Simulation summary

Li3NpS4 (space group C2/c)
functional: r²SCAN
largest on-site spin moment: 2.586 μB

HoSCl (space group Pmmn, no. 59)
functional: r²SCANh
largest on-site spin moment: 3.931 μB

hexagonal Gd2O3, +1% (10-10) biaxial strain
functional: r²SCAN
largest on-site spin moment: 6.752 μB
total energy per atom referenced to zero strain: 1.011 meV/atom
average in-plane stress (σxx + σyy)/2 (tensile > 0): 1.245 GPa

KCdCrBr6 (space group P312, no. 149), ε_biax = +1% in the (0001) plane, all other strains zero
functional: HLE17
largest on-site spin moment: 3.365 μB

Co2CrGaO6 (space group R3, no. 146), -1.6% (0001) biaxial strain
functional: PBEsol
largest on-site spin moment: 2.502 μB
median energy of optical transitions: 1.281 eV
total energy per atom referenced to zero strain: 5.848 meV/atom
average in-plane stress (σxx + σyy)/2 (tensile > 0): -6.329 GPa

CrAl (space group Fd-3m)
functional: r²SCAN+SOC
largest on-site spin moment: 2.970 μB
largest single-atom μ_orb (magnitude): 0.010 μB

Rb2CrV4O13 (space group C2, no. 5)
functional: PBE+U
largest on-site spin moment: 2.030 μB

CdMnS2 (space group Cm, no. 8), +1% (100) biaxial strain
functional: HSE06
largest on-site spin moment: 4.416 μB

MnCoSn2 (space group P6/mmm, no. 191), all spins aligned parallel
functional: LDA
largest on-site spin moment: 1.960 μB

K2Li2MoO4 (space group C2/m, no. 12)
functional: HSE06
largest on-site spin moment: 1.268 μB

CuGeF4 (space group C2/c, no. 15), pressurized to 3 GPa
functional: PBEsol
largest on-site spin moment: 0.641 μB

CsRbMnCl4Br2 (space group I-4m2)
functional: PBEsol+U
largest on-site spin moment: 3.578 μB

Mg3MnO4 (space group Pmmm), -1.6% biaxial strain in the (010) plane
functional: HSE06
largest on-site spin moment: 4.352 μB

Tl2VI5Br (space group I4mm, no. 107), lattice fixed to that of Cs2VI5Br
functional: HSE06
largest on-site spin moment: 1.189 μB

CrTiN2 (space group Cm)
functional: HSE06
largest on-site spin moment: 2.630 μB

H4NiO2Br2 (space group C2/m, no. 12)
functional: r²SCAN
largest on-site spin moment: 1.647 μB

LaFeO3 (space group R-3c, no. 167), all spins aligned parallel
functional: HSEsol
largest on-site spin moment: 3.974 μB
experiment: LaFeO3 (Pnma): ordered moment = 3.77 μB (powder, for Fe, time-of-flight neutron diffraction)

Li2MnGeSe4 (space group I-42m, no. 121), spiral magnetic structure, 120° turn angle
functional: HSE06
largest on-site spin moment: 4.410 μB
ΔE vs. the calculation with initially parallel spins: -4.744 meV per Mn atom

VCdI4 (space group C2/m, no. 12)
functional: rev-vdW-DF2
largest on-site spin moment: 2.574 μB

Li2MnSiSe4 (space group I-42m, no. 121), +1.5% (001) biaxial strain
functional: r²SCAN
largest on-site spin moment: 4.422 μB
total energy per atom referenced to zero strain: 1.950 meV/atom
average in-plane stress (σxx + σyy)/2 (tensile > 0): 0.860 GPa

CuCoP2O7 (space group C2, no. 5), pressurized to 8 GPa
functional: r²SCAN0
largest on-site spin moment: 2.765 μB

LaNiO6Br (space group P312, no. 149)
functional: BLYP
remark: not the ground state
largest on-site spin moment: 0.000 μB

MoTlOCl4 (space group C2, no. 5), +3% [001] uniaxial strain, lateral dimensions fixed
functional: TASK
largest on-site spin moment: 0.959 μB

KVSe2O8 (space group C2/m, no. 12)
functional: HSE06
largest on-site spin moment: 1.850 μB

Ca2MnI6 (space group R-3, no. 148)
functional: DD-RSH-CAM
largest on-site spin moment: 4.677 μB

ordered CrGaSe0.5S2.5 (space group Cm, no. 8), alternating spin-up and spin-down (001) planes
functional: rev-vdW-DF2
largest on-site spin moment: 2.835 μB
ΔE vs. ferromagnetic start: 9.29 meV per Cr atom

VTl2F4 (space group I4/mmm)
functional: HSE06
largest on-site spin moment: 2.693 μB

SrRuFeO6 (space group P312, no. 149)
functional: revTPSS
largest on-site spin moment: 2.021 μB

VSn2Se6 (space group C2/m, no. 12), +2% [010] uniaxial strain
functional: HSE06+D3(BJ)
largest on-site spin moment: 1.455 μB

CdCo3V4O12 (space group Im-3, no. 204)
functional: HSE06
remark: doubtful: the run may have ended in a false, metastable or unconverged electronic or spin state
largest on-site spin moment: 1.006 μB

KErO2 (space group R-3m), +1.6% uniaxial strain along [0001]
functional: r²SCAN
largest on-site spin moment: 2.923 μB

CrTi5ZrN7 (space group R3m, no. 160)
functional: HSE06
largest on-site spin moment: 2.412 μB